PBEsol predicts that Sn2GeSiO8 in #10 has a hole mass (harmonic mean over directions) of 1.369 m_e, a shear modulus (Hill average) of 115.2 GPa, a Young's modulus (Hill average) of 295.3 GPa, a Poisson's ratio (Hill average) of 0.281 and a longitudinal speed of sound in a polycrystal of 7.801 km/s. PBEsol predicts that CuPt-ordered GaAlAs2 has a hole mass (harmonic mean over directions) of 0.175 m_e. PBE0@PBE gives SnSrHf2O6 in Amm2 a theoretical smallest direct gap of 5.236 eV. r2SCAN gives MnTiO4 in Cmmm (remark: not the ground state) a net moment of 0.50 μB/atom. SevenNet-0 (machine-learned potential) predicts that a sheet of Cu2Sb2Se5 (-2% biaxial strain in its plane) has an energy relative to the unstrained cell of 4.291 meV/atom and a mean in-plane stress, positive in tension of -2.410 N/m. PET-OMat-S+D3(BJ) (machine-learned potential) gives Rb2Ni3S4 in #69 (uniaxial strain ε = -2.25% along [010]) a volume of 21.2 Å³/atom. PBE gives Zr3Cd in #221 a density of states within about 0.2 eV of the Fermi level of 0.973 states/eV per atom, a mean Fermi velocity of 2.712 10⁵ m/s, a Drude plasma energy (mean over directions) of 3.230 eV and a resistivity times mean free path, ρλ (mean over directions) of 17.84 10⁻¹⁶ Ω m². MACE-MPA-0+D3(BJ) (machine-learned potential) predicts that Ga3BP4 in #160 has a lowest optical phonon at the zone centre (negative if imaginary) of 64.52 cm⁻¹. PBEsol predicts that Zr3WRu2Si3 in #38 (biaxially strained by +1.5% in the (100) plane, cell otherwise fixed) has a density of states within about 0.2 eV of the Fermi level of 0.375 states/eV per atom, an energy relative to the unstrained cell of 9.944 meV/atom and a mean in-plane stress, positive in tension of 6.697 GPa. LDA+U predicts that Pb3Ti2SnO9 in #6 (ε_biax = +2.25% in the (001) plane) has a mean electron mass of 0.88 m_e. PBE gives RbLaTiO4 in #107 (remark: doubtful: it includes the strain energy of another functional's geometry) an energy of formation of -2.84 eV/atom. PBE predicts that SnSb7 in #160 (uniaxial strain ε = +1% along [11-20]) has a density of states within about 0.2 eV of the Fermi level of 0.344 states/eV per atom, an energy relative to the unstrained cell of 0.620 meV/atom and a uniaxial stress, positive in tension of 0.490 GPa. SevenNet-l3i5+D3(BJ) (machine-learned potential) gives clinopyroxene MgGeO3 in #15 (uniaxial strain ε = +4.5% along [001]) an energy relative to the unstrained cell of 13.36 meV/atom and a uniaxial stress, positive in tension of 8.709 GPa. PBEsol predicts that VO2 in I4/mmm (+1% uniaxial strain along [001]) has a net moment of 0.32 μB/atom. MACE-MPA-0 (machine-learned potential) predicts that Ni6AlSn2 in #189 (remark: without LO-TO splitting) has a top optical phonon of 347 cm-1. PBE+U gives Mn4HgGaO7 in P63/mmc a net moment of 1.46 μB/atom. PBEsol+D3(BJ) gives NaLiSO in P3m1 (at 5 GPa) a volume of 14.0 Å³/atom. LDA predicts that MnFe2Co in #12 (-3.6% [100] uniaxial strain, lateral dimensions fixed) has a density of states within about 0.2 eV of the Fermi level of 1.003 states/eV per atom, a spin polarisation near the Fermi level of 35.32 % and a largest spin moment on one atom of 2.478 μB. PBEsol gives In4PAs3 in #215 (uniaxial strain ε = -0.8% along [111]) an energy relative to the unstrained cell of 0.360 meV/atom and a uniaxial stress, positive in tension of -0.604 GPa. GW (G0W0 from PBE) predicts that HgTe in #154 has a theoretical smallest direct gap of 1.119 eV. In experiments on HgTe (zincblende, F-43m), the band gap is 0.0 eV (298 K, zero-gap, direct). PBE predicts that Zn2GeSiN4 in #7 (ε_biax = +0.5% in the (100) plane) has a hole mass (harmonic mean over directions) of 0.698 m_e, an energy relative to the unstrained cell of 0.523 meV/atom and a mean in-plane stress, positive in tension of 1.992 GPa. LDA predicts that wurtzite GaP in #186 (ε_biax = +1% in the (10-10) plane) has a lowest optical phonon at the zone centre (negative if imaginary) of 75.24 cm⁻¹. PBE0@PBE predicts that Cs6OCl4 in #167 (uniaxial strain ε = -0.8% along [11-20]) has a theoretical band gap of 4.47 eV. PBE+D3(BJ) gives InGaS2 in #187 (ε_biax = -1% in the (0001) plane) a strain normal to the (0001) plane of 0.587 %. PBE gives TiSiC2 in P3m1 an elastic Debye temperature of 706.3 K. PBE predicts that chalcopyrite CuInTe2 (ε_biax = +0.75% in the (110) plane) has a theoretical band gap of 0.00 eV. Measurements on unstrained CuInTe2 (I-42d) find a band gap of 1.06 eV. PBE predicts that CsAgO in #139 (ε_biax = +1% in the (001) plane) has a strain normal to the (001) plane of -0.737 %. SevenNet-l3i5+D3(BJ) (machine-learned potential) predicts that Cu10Hg2Sb4S13 in #121 (ε_biax = -1% in the (001) plane) has an energy relative to the unstrained cell of 0.696 meV/atom and a mean in-plane stress, positive in tension of -0.584 GPa. PET-OMat-S (machine-learned potential) predicts that PtCu in #123 (at 6 GPa) has a lowest optical phonon at the zone centre (negative if imaginary) of 170.2 cm⁻¹. PBE+U gives Eu3Au4Sn4 in I-43m a net moment of 1.94 μB/atom. r2SCAN gives Zn3Sb2P4 in #215 (remark: doubtful) a density of states within about 0.2 eV of the Fermi level of 0.173 states/eV per atom. r2SCAN gives KScHf2O6 in #38 (at 10 GPa) a theoretical smallest direct gap of 4.235 eV.